Simulation summary

crystal, symmetry, case, theory, remark, result, experiment
LiYMgWN4, "Pc, No. 7", -, DFT-PBEsol, -, largest e_33 over all crystal orientations 2.40 C/m2; maximum longitudinal piezoelectric coefficient d_33 54.9 pC/N; piezoelectric voltage coefficient g_33 along the direction of its maximum 203.9 mV m/N; largest shear component of the piezoelectric tensor d_ij 70.0 pC/N; hydrostatic charge constant (d_h) 17.6 pC/N; maximum thickness-extensional electromechanical coupling k_t² 29.5 %, -
As2Te, R-3, -, HSE06+D3, -, D_calc 6.47 g/cm^3; signed distance to the hull of all other phases (positive above) 191 meV atom⁻¹, -
TlBiS2, "R-3m, No. 166", -, DFT-HSE06, -, calculated band-gap energy 0.83 eV, band gap = 0.4 eV
3R-CuFeO2, -, temperature: 300, r²SCAN+U, without scattering by spins, "lattice thermal conductivity along the most conductive direction at 300 K (BTE, r2SCAN+U) 33.99 W/(m K); directionally averaged isotopically pure lattice thermal conductivity κ_lat at 300 K from the Boltzmann transport equation with r²SCAN+U 23.07 W/(m K); lattice thermal conductivity along the a axis at 300 K from the Boltzmann transport equation with r2SCAN+U 16.97 W/(m K); lattice thermal conductivity along the b axis at 300 K (BTE, r2SCAN+U) 16.97 W/(m K); c-axis lattice thermal conductivity at 300 K from the Boltzmann transport equation with r2SCAN+U 33.99 W/(m K)", "thermal conductivity = 6 W/(m K) (304 K), thermal conductivity = 8.6 W/(m K) (301 K)"
rutile FeO2, -, (110) surface, DFT-r2SCAN, -, ionization potential (IP) 7.61 eV, -
ScMgNiGa2Al10, "P4mm, No. 99", "(001) surface, spin-unpolarized", DFT-r2SCAN, -, surface formation energy 0.69 J/m^2, -
Li13Ni6Ge5O21F3, "Cm, No. 8", -, "harmonic phonons (r²SCAN, with PBEsol+U's Born charges)", -, "frequency of the lowest-lying optic mode at the Brillouin-zone centre (r²SCAN, imaginary taken as negative) 55 cm^-1; largest vibrational wavenumber at the Brillouin-zone centre (r2SCAN, LO shift omitted) 719 cm^-1; lowest r2SCAN phonon frequency at zone-boundary points q = G/2 (negative if imaginary) 26 cm^-1; largest imaginary phonon frequency (r2SCAN, given as negative, 0 if none) 0 cm^-1; maximum phonon frequency (r2SCAN) 724 cm^-1; r2SCAN phonon frequency averaged over all modes 375 cm^-1", -
Ca3NdTbTe2Se3, "R3m, No. 160", -, r²SCAN+rVV10, -, "lowest of the three principal plasma energies 0.65 eV; median-to-maximum ratio of the plasma frequencies along the three principal axes 1; solar-weighted absorptance of a planar surface 66 %; T_vis (daylight, 10 nm thick film) 72 %; −ε′/ε″ (633 nm) 0.00; 633 nm reflectivity 18 %", -
VBO4, "C2221, No. 20", -, harmonic phonons in HSE06 (as a correction to r²SCAN's), relaxed again to a volume 8% larger than its try's, "HSE06 highest zone-center phonon frequency without the non-analytical correction 1186 cm^-1; frequency of the most unstable phonon mode in HSE06 (negative, or 0 if all modes are stable) -51 cm^-1; HSE06 frequency of the softest zone-centre optic mode (negative when imaginary) -51 cm^-1; HSE06-calculated lowest vibrational frequency among modes that double the unit cell (negative for an unstable mode) -18 cm^-1; highest HSE06 phonon frequency 1190 cm^-1", -
ScSe, "P63/mmc, No. 194", -, DFT-PBEsol, -, D_calc 5.23 g/cm^3; signed distance to the hull of all other phases (positive above) 25 meV atom⁻¹; density of states at the Fermi energy 0.63 per eV per atom, -
La2RuCN2, "Immm, No. 71", (112) surface, r²SCAN+rVV10, -, workfunction 2.86 eV, -
SrAgSF, P4/nmm, -, DFT-r2SCAN, -, D_calc 5.44 g/cm^3; signed distance to the hull of all other phases (positive above) -16 meV atom⁻¹, -